DFT results

compound & symmetry & case & measured & method & remark & result \\
\hline
B2 ruthenium aluminide & No. 221 & +1.2% biaxial strain parallel to (001) & unstrained RuAl (Pm-3m): volume 13.39 Å³/atom (diffraction) & MACE-MPA-0 (machine-learned potential) & - & atomic volume 14 Å³ per atom \\
SnIn2CuO6 & No. 187 & P = 20 GPa & - & DFT (LDA) & - & magnetization M 0.1 μ_B/atom \\
Nb (niobium) & No. 229 & P = 12 GPa & Nb (Im-3m) at ambient pressure: a = 3.3 Å (293 K, X-ray diffraction); Nb (cubic, Im-3m) at ambient pressure: density 8.57 g/cm³ (298 K) & DFT-PBEsol & - & lattice parameter along the a axis 3.205 Å; crystallographic density D_x 9.370 g cm⁻³; nearest-neighbor distance averaged over all atoms 2.776 Å; shortest Nb nearest-neighbour distance 2.776 Å; distance from Nb to its farthest first-shell neighbor 2.776 Å; dilatation ΔV/V -5.548 % \\
wurtzite GaP & P63mc & +0.75% biaxial strain in the (0001) plane & unstrained GaP (F-43m): volume 20.24 Å³/atom (diffraction) & DFT (LDA) & - & atomic volume 20 Å³ per atom \\
InNdLi2 & No. 225 & - & - & DFT-PBE & not the ground state & E_f -0.2 eV atom⁻¹ \\
Fe (iron) & No. 225 & - & Fe (Im-3m): volume 11.64 Å³/atom (10 K, diffraction) & DFT (r2SCAN) & doubtful & atomic volume 10 Å³ per atom \\
B6N5P & No. 146 & -2.4% biaxial strain parallel to (0001) & - & HSE06@PBE & - & calculated electronic band gap 4.5 eV \\
Al3Ag5 & No. 5 & - & - & DFT-PBEsol & - & calculated electronic band gap 0.0 eV \\
CsCl-type rhodium aluminide & - & P = 5 GPa & - & DFT (r2SCAN) & - & DOS within ~0.2 eV of E_F 0.240 states/eV per atom; average Fermi velocity 6.201 10⁵ m/s \\
RuB2-type osmium diboride & - & - & melting point 2140 K (roughly) & DFT (r2SCAN) & - & DOS within ~0.4 eV of E_F 0.200 states/eV per atom; melting point 2144 K \\
fluorite CdF2 & Fm-3m & - & band gap 7.8 eV (an indirect gap, at an unstated temperature) & GW (G₀W₀@LDA) & - & calculated electronic band gap 5.6 eV \\
CoFeB2 & No. 31 & uniaxial strain ε = +1.5% along [010] & - & CHGNet 0.3.0 (machine-learned potential) & - & atomic volume 8 Å³ per atom \\
Ge3BiGaTe6 & R3m & -2.4% biaxial strain in the (0001) plane & - & rev-vdW-DF2 & - & atomic volume 28 Å³ per atom \\
ReTaS2Se2 & No. 156 & - & - & DFT-PBEsol & doubtful: it includes the strain energy of another functional's geometry & E_f -0.6 eV atom⁻¹ \\
GaInS2 & No. 123 & - & - & RPBE & without LO-TO splitting & top zone-centre optical mode 222 cm-1 \\
AuSbTeSe & No. 160 & - & - & revPBE & - & E_f 0.0 eV atom⁻¹ \\